Computed values

## tetragonal CeAg2Ga2 intermetallic in I4/mmm
DFT-PBE results
maximum local spin moment: 1.066 Bohr magnetons

## orthorhombic SeTe2Zn3 in C222
DFT-PBEsol results
conduction-band effective mass: 0.09 m_0

## monoclinic MoP2 (molybdenum phosphide) in C2/m
optB88-vdW results
average DOS within approximately ±0.2 eV of the Fermi level: 0.242 states/eV per atom

## orthorhombic CoNiAl2 intermetallic in Cmcm, +2% biaxial strain in the (001) plane
MACE-MPA-0 (machine-learned potential) results
E_strain: 9.606 meV/atom
⟨σ_∥⟩ (tension positive): 6.177 GPa

## trigonal CrO9TeW in P3m1
DFT-PBE results
mean atomic volume: 13.3 Å^3/atom

## tetragonal InGaAl2Sb4 (indium gallium aluminum antimonide) in P-42m
DFT-PBE results
remark: doubtful: the gap is so narrow that the bands may be inverted
directionally averaged hole effective mass (harmonic mean): 0.056 m_0

## orthorhombic Gd2NiB10 (gadolinium nickel boride) in Pbam
PBE+U results
formation energy from the elements: -0.51 eV atom⁻¹

## rhombohedral ScAlO3 (scandium aluminum oxide) in R32, +2% uniaxial strain along [0001]
DFT-PBEsol results
mean atomic volume: 10.2 Å^3/atom
experiment: unstrained ScAlO3 (Pnma): volume 9.30 Å³/atom (283 K, diffraction)